zinc telluride (ZnTe) [P6_3mc, hexagonal], (10-10) face, 5.0 Å thick layer
functional: PBE+D4
remark: doubtful: it includes the strain energy of another functional's geometry
surface energy per unit area: 0.67 J/m²
lab value: ZnTe (F-43m): surface energy 0.56 J/m² ((110) face, fracture energy, fracture experiments)

ordered Sc0.75In0.25N [R-3m, rhombohedral], (11-20) face, 8.0 Å thick layer
functional: GGA-PBEsol
ionization potential (IP): 3.75 eV

MoS2, I substituting for S in a sheet, 7.14% I
functional: LDA
remark: doubtful
electron work function: 4.60 eV

ordered InAs0.5Sb0.5 [P3m1, trigonal], (11-20) face, 9.1 Å thick layer
functional: LDA
remark: doubtful: it includes the strain energy of another functional's geometry
surface energy per unit area: 0.46 J/m²

L12 Fe3Ga, (111) face, 4.2 Å thick layer
functional: GGA-PBE
net spin moment: 1.87 μB per atom

Pd [Fm-3m], (111) surface, 4.5 Å film
functional: revPBE
remark: doubtful: it includes the strain energy of another functional's geometry
surface energy per unit area: 1.22 J/m²
lab value: Pd (fcc, Fm-3m): mean surface energy 2.1 J/m²

cobalt silicide (Co2Si) [Pnma, orthorhombic], (001) face, 10.5 Å thick layer
functional: CHGNet 0.3.0 (machine-learned potential)
surface energy per unit area: 1.82 J/m²

hafnium zirconium nitride (Hf5ZrN6) [P2/m, monoclinic]
functional: LDA
near-Fermi-level density of states (DOS, window half-width ≈ 0.4 eV): 0.287 states/eV per atom

Sc3SbTe6, sheet
functional: GGA-PBE
remark: doubtful: the cell and its end members may not have kept one structure
enthalpy of mixing from the two-dimensional end members Sc2Te3 and Sb2Te3 of the same structure type: -3.557 meV per atom

ordered Si1.5Ge1.5N4 [R3, rhombohedral], neutral N-site vacancy (VN) (next to 3 Ge), 28-atom supercell, referenced to the pure elements
functional: MACE-MPA-0 (machine-learned potential)
E_form: 1.68 eV

aluminum indium scandium oxide (AlInSc2O6) [R3, rhombohedral]
functional: GGA-PBEsol
conduction-band effective mass: 0.46 m₀

orthorhombic Ni2Ge, (001) face, 14.6 Å thick layer
functional: GGA-PBE
computed band gap: 0.00 eV

Ca-In compound CaIn [I4/mmm, tetragonal], neutral C in an interstitial position (C_i), 32 atoms per supercell
functional: vdW-DF-cx
near-Fermi-level density of states (DOS, window half-width ≈ 0.4 eV): 0.463 states/eV per atom

thortveitite-type In2Ge2O7 [C2/m], (110) surface, 15.9 Å film
functional: GGA-PBE
surface energy per unit area: 0.77 J/m²

manganese oxide (MnO) [R-3m, rhombohedral], neutral Mn-site vacancy (VMn), 28 atoms per supercell
functional: AM05
cell spin magnetic moment: 3 μ_B
maximum site-projected spin moment: 3.957 μ_B

InAlAsSb [R3m, rhombohedral], neutral In antisite on the As site (InAs), 28 atoms per supercell
functional: GGA-PBE
remark: doubtful: the moment doesn't fit the electron count, so bands are partly filled on this k-mesh
cell spin magnetic moment: 1.016 μ_B
maximum site-projected spin moment: 0.128 μ_B

Sc3InAlN5 [Imm2], (010) surface, 9.0 Å film
functional: HSE
computed band gap: 2.09 eV

InGaBAs3 [P3m1]
functional: GGA-PBEsol
volume: 21.4 Å3/atom

MgGeO3 [C2/m, monoclinic], (100) face, 12.4 Å thick layer
functional: RPBE
ionization potential (IP): 7.64 eV

Nb2CN [P-3m1], (10-10) surface, 7.8 Å film
functional: GGA-PBE
near-Fermi-level density of states (DOS, window half-width ≈ 0.2 eV): 0.485 states/eV per atom

rhombohedral BiAlO3 [R3c, rhombohedral], (11-20) face, 10.8 Å thick layer
functional: HSE06@PBE
E_vac − E_CBM: 3.11 eV

rhombohedral GeSe [R3m, rhombohedral], two-dimensional crystal, 1L
functional: HSE
computed Eg (direct): 3.254 eV
lab value: GeSe (Pnma): smallest direct gap 1.52 eV (nanostructure, 4 layers, diffuse reflectance)

ordered Ta0.5Nb0.5N [P-6m2, hexagonal], (11-20) face, 7.3 Å thick layer
functional: GGA-PBE
near-Fermi-level density of states (DOS, window half-width ≈ 0.2 eV): 0.507 states/eV per atom

magnesium titanium oxide (MgTiO3), neutral O-site vacancy (VO) in a sheet, 30 atoms per supercell
functional: r²SCAN+D3(BJ)-ATM
remark: doubtful
E_vac − E_CBM: 3.12 eV

Si2COS [Cc, monoclinic], (010) face, 6.2 Å thick layer
functional: SevenNet-l3i5 (machine-learned potential)
surface energy per unit area: -0.05 J/m²

indium gallium aluminum oxide (InGaAl2O6) [R3, rhombohedral]
functional: RPBE
directional harmonic mean hole mass ⟨1/mh*⟩⁻¹: 2.241 m₀

diamond cubic Si [Fd-3m]
functional: HSE
computed band gap: 1.16 eV
lab value: band gap 1.12 eV (diamond cubic, 300 K, absorptance spectroscopy with Tauc analysis)

SiGe [Cm]
functional: GGA-PBEsol
unit cell dimension a: 13.03 angstrom
lattice constant b: 3.931 angstrom
lattice constant c: 5.554 angstrom

SnSi2O6 [C2, monoclinic], vanadium on the Sn site, 1-in-4 replacement
functional: HSE03
computed energy separation between the highest filled and lowest empty states: 2.623 eV
cell spin magnetic moment: 1 μ_B
maximum site-projected spin moment: 0.736 μ_B

NbPS [Immm, orthorhombic], (001) face, 6.0 Å thick layer
functional: r²SCAN
near-Fermi-level density of states (DOS, window half-width ≈ 0.2 eV): 0.403 states/eV per atom

chalcopyrite CdGeAs2 [I-42d]
functional: r²SCAN
volume: 25.3 Å3/atom

Zn2SSe [R3m], neutral S vacancy, 28-atom cell, from the pure elements
functional: GGA-PBEsol
E_form: 3.69 eV